| Compound | Symmetry | System | Functional | Remark | Result | measured |
|---|---|---|---|---|---|---|
| rhombohedral ordered Ga<sub>0.5</sub>Al<sub>1.5</sub>O<sub>3</sub> | No. 148 | R-3 chemical order, 50% hetero-pairs | PW91 | doubtful: it includes the strain energy of another functional's geometry | energy relative to the R3 order 3.035 meV/atom | - |
| rhombohedral ordered Sc<sub>0.5</sub>In<sub>0.5</sub>N | No. 166 | ε<sub>biax</sub> = +1% in the (0001) plane | GGA-PBE | - | volume 12.5 Å³/atom | - |
| orthorhombic W<sub>2</sub>MoO<sub>9</sub> | No. 65 | shear strain of +2.25% between the [001] and [010] directions | PET-MAD-S 1.6 (machine-learned potential) | - | energy relative to the unstrained cell 1.424 meV/atom; shear stress 1.333 GPa | - |
| SnSSe | - | sheet, +2% biaxial strain in its plane | GGA-PBEsol | - | energy relative to the unstrained cell 7.717 meV/atom; mean in-plane stress, positive in tension 1.532 N/m | - |
| tetragonal ScBa<sub>2</sub>NbO<sub>6</sub> | No. 123 | - | r²SCAN | - | computed smallest direct gap 1.030 eV | - |
| β-MnB | - | ↑↓↑↓ spin stacking of (010) planes | GGA-PBE | - | density 6.635 g/cm³; mean distance to the nearest neighbour 1.974 Å | MnB (Pnma): density = 6.12 g/cm³ (288 K) |
| monoclinic CoPdNi<sub>2</sub>Ge<sub>4</sub> | No. 6 | - | PET-OMat-S (machine-learned potential) | - | lowest optical phonon at the zone centre (negative if imaginary) 96.50 cm⁻¹ | - |
| trigonal WHfSe<sub>4</sub> | No. 156 | - | rev-vdW-DF2 | - | computed band gap 0.00 eV | - |
| tetragonal Li<sub>2</sub>ZnSnS<sub>4</sub> | No. 121 | - | SCAN | - | computed band gap 2.11 eV | Li2ZnSnS4 (phase not stated): band gap = 2.87 eV |
| trigonal TiS<sub>2</sub> | No. 164 | ε<sub>biax</sub> = -1.2% in the (0001) plane | GFN1-xTB (tight binding) | doubtful: it relaxed to a cell whose proportions differ from the given one's by over 8% | volume 17.0 Å³/atom | unstrained TiS2 (P-3m1): volume = 19.14 Å³/atom (diffraction) |
| rock-salt NaF | Fm-3m | - | LDA | - | volume 11.5 Å³/atom | volume = 12.44 Å³/atom (303 K, diffraction) |
| cubic Pd | No. 225 | - | LDA | - | volume 14.1 Å³/atom | volume = 14.75 Å³/atom (diffraction) |
| tetragonal RuNiTi<sub>2</sub> | No. 123 | - | PET-OMat-S (machine-learned potential) | without LO-TO splitting | highest zone-center phonon frequency 333 cm-1 | - |
| monoclinic ordered Ga<sub>0.25</sub>Al<sub>0.75</sub>P<sub>0.5</sub>As<sub>0.5</sub> | No. 6 | [001] axis strained uniaxially by +1.6% | GLLB-SC | - | hole mass (harmonic mean over directions) 0.302 m_e | - |
| orthorhombic Co<sub>4</sub>NiSi<sub>10</sub> | No. 71 | - | GGA-PBEsol | - | formation energy -0.56 eV/atom | - |
| rhombohedral TaSi<sub>7</sub>C<sub>8</sub> | No. 160 | - | PET-MAD-S 1.6 (machine-learned potential) | - | bulk modulus 205 GPa | - |